{"formula": "TlFe3Se3", "sg": "P6_3/m", "case": "spins alternating (0001) planes", "xc": "LDA", "near-Fermi-level density of states (DOS, window half-width ≈ 0.4 eV) [states/eV per atom]": 0.857, "largest local magnetic moment (spin contribution) [Bohr magnetons]": 2.407}
{"formula": "Ga4In4SSe7", "sg": "Pm", "case": "+2.4% uniaxial strain along [010]", "xc": "r2SCAN+D3(BJ)", "longest In bond length in the first coordination shell [Å]": 2.617, "mean lateral strain ε_lat [%]": -0.608}
{"formula": "hcp cobalt", "sg": "P6_3/mmc", "xc": "PET-OMat-S (machine-learned potential)", "G_VRH [GPa]": 93.17, "E_VRH [GPa]": 231.7, "second-order elastic constant C11 [GPa]": 285.3, "second-order elastic constant C12 [GPa]": 100.9, "second-order elastic constant C13 [GPa]": 65.64, "second-order elastic constant C33 [GPa]": 320.7, "experiment": "shear modulus 76.5 GPa, Young's modulus 210 GPa (298 K), C11 307 GPa (hexagonal, single crystal, 298 K, adiabatic), C12 165 GPa (hcp), C13 102.7 GPa (hexagonal, single crystal, adiabatic), C33 358.1 GPa (single crystal, 300 K)"}
{"formula": "Zn4Mg2S3Se3", "sg": "P3m1", "xc": "HSE06", "computed Eg^dir [eV]": 2.828}
{"formula": "Cs2Ag2TiSe4", "sg": "P42/mcm", "xc": "PET-MAD-S 1.6 (machine-learned potential)", "lowest q = 0 optical phonon frequency ν_opt (minus sign if imaginary) [cm-1]": 27.05}
{"formula": "HZO (HfZrO4)", "sg": "P2_1/c", "xc": "revTPSS", "computed Eg^dir [eV]": 3.865}
{"formula": "silver indium selenide (AgInSe2)", "sg": "R-3m", "case": "+1.6% uniaxial strain along [1-100]", "xc": "PBEsol", "near-Fermi-level density of states (DOS, window half-width ≈ 0.2 eV) [states/eV per atom]": 0.357, "mean Fermi speed [10⁵ m/s]": 4.768, "strain energy [meV atom⁻¹]": 1.100, "uniaxial stress (tension positive) [GPa]": 1.084}
{"formula": "Sn3Ti2O10", "sg": "Cmm2", "xc": "PBE", "formation energy from the elements [eV/atom]": -2.1}
{"formula": "L11 CuNi", "xc": "LDA", "average volume per atom [A^3/atom]": 10}
{"formula": "PtTi3Si4", "sg": "Pm", "case": "+2% biaxial strain in the (001) plane", "xc": "PBEsol", "average volume per atom [A^3/atom]": 15}
{"formula": "HfSnO4", "sg": "I41md", "case": "at 15 GPa", "xc": "PBE", "computed E_gap [eV]": 2.3}
{"formula": "Sb4Ga2Se6Te3", "case": "atomically thin sheet, +2% biaxial strain in its plane", "xc": "PBE+D3", "remark": "doubtful", "CBM depth below vacuum [eV]": 4.4}